Simulation summary

We ran r2SCAN+D3(BJ) on Se (elemental selenium) (space group Pbam) and found that its V/N is 25 A^3/atom. Measurements on Se (P21/c) find a volume of 28.47 Å³/atom (173 K, diffraction).